According to GGA-PBEsol, UNiP2 (P4/nmm, No. 129) (+0.5% biaxial strain in the (001) plane) has a volume of 15.3 Å3/atom.
At the GGA-PBEsol level, Hf2CuCo3 (P63/mmc, No. 194) shows a volume of 13.2 Å3/atom.
At the r2SCAN meta-GGA level, HfIr5Al4 (P4/mmm) shows a volume of 14.2 Å3/atom.
According to PET-OMAD-S (machine-learned potential), Ta2V3W (R-3m, No. 166) (+1% biaxial strain in the (11-20) plane) has a volume of 15.3 Å3/atom.
At the r2SCAN+D3(BJ) level, C9H3Cl2NO2S (C2/c, No. 15) (at 3 GPa) shows a volume of 11.2 Å3/atom. When C9H3Cl2NO2S (C2/c) at ambient pressure is measured, the volume is 13.11 Å³/atom (120 K, diffraction).
At the HSE06 hybrid DFT level, CsRbBa2P2 (P-4m2, No. 115) shows a volume of 40.5 Å3/atom.
At the PET-OMat-S (machine-learned potential) level, ZnTlGaSe2Te2 (C2) shows a volume of 31.0 Å3/atom.
According to r2SCAN meta-GGA, CdHgSeTe (Pmm2, No. 25) has a volume of 32.3 Å3/atom.
According to HISS, MnFe2Co (I4/mmm) (remark: doubtful: it relaxed to a cell whose proportions differ from the given one's by over 8%) has a volume of 13.7 Å3/atom.
At the r2SCAN meta-GGA level, BaCu4As2 (R-3m, No. 166) (-1.6% biaxial strain in the (0001) plane) shows a volume of 17.5 Å3/atom. Experiment gives unstrained BaCu4As2 (R-3m) a volume of 18.09 Å³/atom (diffraction).
At the SG4 level, Mg4CuPdGe2 (P-6m2, No. 187) shows a volume of 17.5 Å3/atom.
According to r2SCAN meta-GGA, Sr2AgBi (P4/mmm, No. 123) (P4/mmm order with 67% unlike pairs) has a volume of 32.5 Å3/atom.
According to PET-OMat-S+D3(BJ) (machine-learned potential), half-Heusler YNiBi (F-43m) has a volume of 21.9 Å3/atom.
At the rigid-ion Morse (force field) level, Ge2SnSiO8 (Pmmm, No. 47) (-1% uniaxial strain along [001]) shows a volume of 9.7 Å3/atom.
At the r2SCAN+D3(BJ) level, Hf2VSe4Te2 (C2/m, No. 12) (at 6 GPa) shows a volume of 22.4 Å3/atom.
According to r2SCAN meta-GGA, Ac2SeTeF2 (P-3m1, No. 164) has a volume of 24.9 Å3/atom.
According to DFT-LDA, V4N (Pm-3m, No. 221) (+0.5% biaxial strain in the (110) plane) has a volume of 11.4 Å3/atom.
At the MACE-MPA-0+D3(BJ) (machine-learned potential) level, Rb2SI4 (I4/mmm, No. 139) shows a volume of 46.3 Å3/atom.
At the vdW-DF-cx level, SrRhIrGe2 (I-4m2, No. 119) (+0.5% biaxial strain in the (110) plane) shows a volume of 19.0 Å3/atom.
According to PET-OMat-S (machine-learned potential), TaWNb2Si4As4 (I4mm, No. 107) has a volume of 16.1 Å3/atom.
At the r2SCAN meta-GGA level, CaHfN2 (I41/amd) shows a volume of 12.9 Å3/atom.
At the PET-OMat-S (machine-learned potential) level, K3NaAg2SbBi (Pm, No. 6) (Pm order with 48% unlike pairs) shows a volume of 34.3 Å3/atom.
According to r2SCAN meta-GGA, YMnFeGe2 (I-4m2, No. 119) (remark: doubtful) has a volume of 17.3 Å3/atom.
At the r2SCAN meta-GGA level, Ag7Mg (Fmmm, No. 69) shows a volume of 17.4 Å3/atom.
At the GGA-PBEsol level, HfTi3C2N2 (Pmmm, No. 47) (+0.5% biaxial strain in the (001) plane) shows a volume of 10.3 Å3/atom.
According to r2SCAN meta-GGA, BaPdSiGe2 (I4mm, No. 107) (+1.5% biaxial strain in the (001) plane) has a volume of 21.4 Å3/atom.
At the rev-vdW-DF2 level, Sn4SeS3 (Pm, No. 6) shows a volume of 24.9 Å3/atom.
According to PET-OMAD-S (machine-learned potential), PtAu (Cmmm, No. 65) has a volume of 16.1 Å3/atom.
At the SevenNet-0 (machine-learned potential) level, CaO2 (I4/mmm, No. 139) (at 8 GPa) shows a volume of 11.4 Å3/atom.
At the PET-OMat-S (machine-learned potential) level, Hf2TiSi2 (C2/m, No. 12) shows a volume of 17.5 Å3/atom.
According to HISS, Mg5Ag6Pb (Immm) has a volume of 19.3 Å3/atom.
According to HSE06 hybrid DFT, BaSrBiSbO6 (F-43m, No. 216) has a volume of 15.4 Å3/atom.